When IrCo2Al3 (P4/mmm) is calculated with DFT-PBEsol, the theoretical band gap is 0.00 eV.

We ran LDA (VWN) on hexagonal Cu3Al (P63/mmc) and found that its density of states within about 0.2 eV of the Fermi level is 0.317 states/eV per atom.

When monoclinic KMgCuSe2 (P2/c) (under an applied pressure of 2 GPa) is calculated with DFT-r2SCAN, the lowest optical phonon at the zone centre (negative if imaginary) is -50.80 cm⁻¹, the mean electronic relative permittivity is 4.773 and the long-wavelength refractive index (mean over directions) is 2.185.

Experimentally, unstrained CuGaS2 (I-42d) has a volume of 18.75 Å³/atom (diffraction). We ran DFT-HSE06 on chalcopyrite copper thiogallate (biaxially strained by -1.5% in the (001) plane) and found that its volume is 18.7 Å³ per atom.

When rhombohedral Pt3STe3Se2 (R3) is calculated with HSE06+D3(BJ) (remark: doubtful: the cell and its end members may not have kept one structure), the energy of mixing from Pt3SSe5 and Pt3STe5 in the R3 structure is 1.173 meV/atom.

We ran DFT-PBEsol on monoclinic Ti2HgI2Br2 (C2/m) and found that its transverse speed of sound in a polycrystal is 1.329 km/s and its elastic Debye temperature is 142.8 K.

We ran optPBE-vdW on trigonal Sn3Pt2S8Se2 (P3m1) (-1% axial strain in the [11-20] direction) and found that its volume is 23.0 Å³ per atom.

When alpha-tin(II) oxide (P4/nmm) (-1% axial strain in the [110] direction) is calculated with HSE06+D3(BJ), the density of states within about 0.2 eV of the Fermi level is 0.036 states/eV per atom, the energy relative to the unstrained cell is 1.033 meV/atom and the uniaxial stress, positive in tension is -2.030 GPa.

We ran DFT-PBEsol on AgAlTe2 (Pmn21) (-1.6% biaxial strain in the (100) plane) (remark: without LO-TO splitting) and found that its highest zone-center phonon frequency is 351 cm⁻¹.

When rhombohedral BaPd2Si (R-3m) (keeping the BaPd2Ga lattice) is calculated with DFT-r2SCAN (remark: doubtful), the Drude plasma energy (along c) is 1.512 eV.

When rhombohedral V2Zn2C (R-3m) is calculated with DFT-PBEsol, the volume is 12.2 Å³ per atom.

When Hf2Se4IBr3 (P1) is calculated with r2SCAN+D3(BJ), the density is 6.027 g/cm³, the mean distance to the nearest neighbour is 2.571 Å, the lattice constant a is 6.854 Å, the lattice constant b is 7.067 Å, the lattice constant c is 7.186 Å and the mean distance from I to its 2 nearest neighbours is 2.947 Å.

When rhombohedral Cd2Zn3S2Te3 (R3m) is calculated with PET-MAD-S 1.6 (machine-learned potential), the elastic constant C44 is 17.44 GPa, the Poisson's ratio (Hill average) is 0.323, the longitudinal speed of sound in a polycrystal is 3.787 km/s, the transverse speed of sound in a polycrystal is 1.936 km/s and the elastic Debye temperature is 214.8 K.

We ran MS-PBEl on monoclinic Mg2Y2Cu2As3P (Cm) (remark: doubtful: it includes the strain energy of another functional's geometry) and found that its formation energy is -0.88 eV per atom.

When orthorhombic W2RuPt (Pmmm) is calculated with DFT-PBEsol, the lowest optical phonon at the zone centre (negative if imaginary) is 103.9 cm⁻¹, the electron-phonon coupling constant λ is 0.401 and the electrons' mean free path at 300 K is 8.866 nm.

When rhombohedral Be2Zn3S3Se2 (R3m) is calculated with DFT-PBEsol (remark: doubtful), the lattice thermal conductivity along the c axis at 300 K is 12.07 W/(m K).

When orthorhombic LaS2 (lanthanum disulphide) (Pma2) is calculated with DFT-PBEsol, the theoretical band gap is 0.27 eV.

When tetragonal Ba2HFI2 (P-4m2) (+0.8% axial strain in the [110] direction) is calculated with DFT-r2SCAN, the volume is 29.3 Å³ per atom.

When tetragonal Mn2Sn (I4/mmm) is calculated with PBEsol+DMFT, the largest lasting moment of a d shell in the paramagnet is 2.358 μB and the largest instantaneous moment of a d shell is 2.884 μB.

We ran Stillinger-Weber (force field) on rhombohedral CdHg2Zn2Se5 (R3m) and found that its shear modulus (Hill average) is 24.66 GPa, its Young's modulus (Hill average) is 64.83 GPa, its elastic constant C11 is 100.3 GPa, its elastic constant C12 is 44.41 GPa, its elastic constant C13 is 36.92 GPa and its elastic constant C33 is 88.73 GPa.

When ZrSc2Pt3Pd3In3 (Imm2) (+2% biaxial strain in the (100) plane, other dimensions held) is calculated with DFT-HSE06, the density of states within about 0.4 eV of the Fermi level is 0.415 states/eV per atom, the energy relative to the unstrained cell is 13.75 meV/atom and the mean in-plane stress, positive in tension is 5.895 GPa.

We ran DFT-HSE06 on monoclinic SrV2O6 (strontium metavanadate) (C2/m) (keeping the CaV2O6 lattice) and found that its theoretical band gap is 4.54 eV.

When monoclinic SeOF2 (seleninyl difluoride) (P21/m) is calculated with HSE06+D3 (remark: without LO-TO splitting), the highest zone-center phonon frequency is 1049 cm⁻¹.

We ran DFT-HSE06 on tetragonal CaGaInS4 (P4/nbm) and found that its theoretical smallest direct gap is 3.506 eV.